crystal	space group	system	measured	theory	remark	result
LiNb3O8	Cm	-	-	GGA-PBEsol	doubtful	orientationally averaged effective hole mass (harmonic average) 4.011 m_e
Cd2ZnSeTe2	Cmc2_1	-	-	Stillinger-Weber (force field)	-	average volume per atom 29.8 A^3/atom
Ni4CuAl3	P4/mmm	-	-	MACE-MPA-0 (machine-learned potential)	-	bulk modulus 165 GPa
Fe3Al	Fm-3m	+1.2% biaxial strain in the (111) plane	unstrained Fe3Al (Fm-3m): ordered moment = 1.5 μB (for Fe)	GGA-PBEsol	-	DOS near EF (about ±0.2 eV) 0.891 states/eV per atom; average Fermi velocity 2.420 10⁵ m/s; spin polarisation in the vicinity of the Fermi level -40.79 %; maximum site-projected spin moment 2.384 μ_B; strain energy 4.171 meV atom⁻¹; mean in-plane stress (negative in compression) 5.076 GPa